DFT results

- ZrTiW2N2 [Amm2]: optPBE-vdW density of states within about 0.2 eV of the Fermi energy 0.701 states/eV per atom
- magnesium orthosilicate [P-3m1], uniaxial [1-100] strain of -1.2%: r2SCAN mean atomic volume 10.4 Å3/atom [experiment: unstrained Mg2SiO4 (Pnma): volume 10.34 Å³/atom (diffraction)]
- AlSeH [P1], using the GaSeH cell parameters: rVV10 calculated band gap Eg 1.75 eV
- CsRbH2 [R3m]: PBEsol conduction-band effective mass 0.43 m₀
- Ag4Cd2InGa [Cmmm]: rev-vdW-DF2 (remark: doubtful: it includes the strain energy of another functional's geometry) formation enthalpy -0.01 eV/atom
- Ta2W3CN4 [P3m1]: r2SCAN lattice parameter a 2.906 Å, lattice parameter c 14.29 Å, mass density 15.59 g cm⁻³, average nearest-neighbor distance 2.198 Å
- ZnIn4P4S [R3m]: PBEsol (remark: without LO-TO splitting) maximum zone-center phonon frequency (no LO-TO splitting) 354 1/cm
- BaAgGa6 [P4/mmm]: r2SCAN calculated band gap Eg 0.00 eV